First-principles data

[r2SCAN+D3(BJ)] MgSn5O6 (Cm, #8), under an applied pressure of 3 GPa: volume per atom = 16 A^3/atom
[PET-OMat-S (machine-learned potential)] CdMgSSe (P3m1, #156): volume per atom = 26 A^3/atom
[PET-OMat-S (machine-learned potential)] Rb2PdTe2 (Immm, #71), +3% (001) biaxial strain: volume per atom = 38 A^3/atom
[r²SCAN] Ti3Ni3SiGe2 (P-62m, #189): volume per atom = 13 A^3/atom
[Tersoff (force field)] SiO2 (silicon dioxide) (P1, #1), +2% (001) biaxial strain: volume per atom = 19 A^3/atom; vs experiment: unstrained SiO2 (P1): volume 14.74 Å³/atom (diffraction)
[MACE-MPA-0 (machine-learned potential)] WRu (P4/mmm, #123): volume per atom = 15 A^3/atom
[PET-OMAD-S (machine-learned potential)] Ruddlesden–Popper Sr3Ti2O7 (I4/mmm, #139), +2% (001) biaxial strain: volume per atom = 13 A^3/atom; vs experiment: unstrained Sr3Ti2O7 (I4/mmm): volume 12.92 Å³/atom (diffraction)
[SevenNet-l3i5 (machine-learned potential)] LaCo3B4O12 (R32), +1% biaxial strain in the (0001) plane: volume per atom = 10 A^3/atom
[PBE] Co2Al13Cd (Amm2, #38), +1% (001) biaxial strain: volume per atom = 17 A^3/atom
[vdW-DF-C09] MoCl (R-3m, #166): volume per atom = 17 A^3/atom
[MACE-MPA-0 (machine-learned potential)] NiMn2SnO6 (R3), +3% biaxial strain in the (0001) plane: volume per atom = 11 A^3/atom
[r²SCAN] AuAgSn3 (C2, #5), +1.5% axial strain in the [100] direction: volume per atom = 24 A^3/atom
[PET-MAD-S 1.6 (machine-learned potential)] LiTaO3 (lithium tantalate) (P4/mbm, #127): volume per atom = 11 A^3/atom; vs experiment: LiTaO3 (R3c): volume 10.57 Å³/atom (293 K, diffraction)
[PBEsol] Sr2ZrNbO6 (P4/mmm, #123): volume per atom = 13 A^3/atom
[PBEsol] CoZnO2 (R-3m, #166), starting from the R-3m structure: volume per atom = 9 A^3/atom
[SevenNet-0 (machine-learned potential)] AuCuF2 (R3m, #160), under an applied pressure of 1.5 GPa: volume per atom = 13 A^3/atom
[MACE-MPA-0 (machine-learned potential)] Ti4CN3 (C2/m, #12), -2% (010) biaxial strain: volume per atom = 9 A^3/atom
[PBE] Sr2NCl (strontium nitride chloride) (R-3m, #166): volume per atom = 24 A^3/atom; vs experiment: volume 22.81 Å³/atom (diffraction)
[LDA] TiMoSeS (P3m1, #156), +0.75% axial strain in the [11-20] direction: volume per atom = 15 A^3/atom
[LDA] InGaSe2 (R3m, #160), -2.4% (0001) biaxial strain: volume per atom = 25 A^3/atom
[PET-MAD-S 1.6 (machine-learned potential)] GeSi3O8 (C2): volume per atom = 14 A^3/atom
[PBEsol] Ag2PdSn (Pm, #6), -0.5% (100) biaxial strain: volume per atom = 17 A^3/atom
[PET-OMAD-S (machine-learned potential)] BaPbZr2O6 (Amm2, #38): volume per atom = 15 A^3/atom
[PBEsol] Ti2Nb2CoRu3 (Fmmm, #69), -0.75% (100) biaxial strain (remark: doubtful): volume per atom = 14 A^3/atom